Simulation summary

formula & symmetry & system & theory & remark & result & measured \\
\hline
lead orthogermanate & I4/mmm & at 16 GPa & vdW-DF-cx & - & volume 12.3 Å³ per atom & - \\
HfAg₃NaTe₄ & P4̄3m & +2.4% uniaxial strain along [001] & AK13 & - & mean electron effective mass 1.70 electron masses & - \\
CuFe₂Zr₃ & P4/mmm & - & TM & - & density of states within about 0.2 eV of the Fermi level 0.634 states/eV per atom & - \\
Ti6Co5Pd & Immm & - & MACE-MPA-0 (machine-learned potential) & - & shear modulus (Hill average) 28.96 GPa; Young's modulus (Hill average) 81.87 GPa; Poisson's ratio (Hill average) 0.413; longitudinal speed of sound in a polycrystal 5.313 km/s; transverse speed of sound in a polycrystal 2.043 km/s; elastic Debye temperature 288.1 K & - \\
barium metaniobate & Pmma & - & r²SCAN & - & calculated band gap 2.33 eV & BaNb2O6 (C2221): band gap = 3.84 eV (powder, diffuse reflectance) \\
Ni₃Co₄Pt & Pmm2 & +2% biaxial strain in the (010) plane, other dimensions held & HISS & - & calculated band gap 0.00 eV & - \\
AuSbSe & C2/m & - & BEEF-vdW & - & calculated band gap 0.00 eV & - \\
ordered Mg₀.₅Cd₀.₅S₀.₅Te₀.₂₅Se₀.₂₅ & Pm & - & PET-OMat-S (machine-learned potential) & - & volume 28.0 Å³ per atom & - \\
V₃TiTe₈ & R3̄m & spins parallel & rVV10 & - & calculated band gap 0.00 eV & - \\
dizinc titanate & I4/mmm & - & TASK & - & calculated smallest direct gap 2.541 eV & Zn2TiO4 (cubic inverse spinel, Fd-3m): optical gap = 3.44 eV (direct Tauc plot, phase assigned within multiphase powder, diffuse reflectance Tauc plot) \\
NiHfSr₂O₆ & P4/mmm & -2.25% biaxial strain in the (110) plane, other dimensions held & PET-OMat-S (machine-learned potential) & - & energy relative to the unstrained cell 13.81 meV/atom; mean in-plane stress, positive in tension -7.986 GPa & - \\
MgGeP2 & I-42d & at 4.5 GPa & HSE06 & - & change in volume -5.396 % & - \\
ilmenite cadmium metastannate & - & -1.2% uniaxial strain along [1-100] & r2SCAN+D3(BJ)-ATM & doubtful & hole mass (harmonic mean over directions) 2.613 m_e & - \\
BaB₂O₃F₂ & P31m & - & r2SCAN+rVV10 & doubtful & hole mass (harmonic mean over directions) 1.845 m_e & - \\
C₁₈H₁₀Cl₂O₂Se₂ & P1̄ & - & MACE-MPA-0+D3(BJ) (machine-learned potential) & - & lowest optical phonon at the zone centre (negative if imaginary) 47.93 cm⁻¹ & - \\
AlCuNi & Imma & - & GGA-PBEsol & without LO-TO splitting & highest zone-center phonon frequency 568 cm⁻¹ & - \\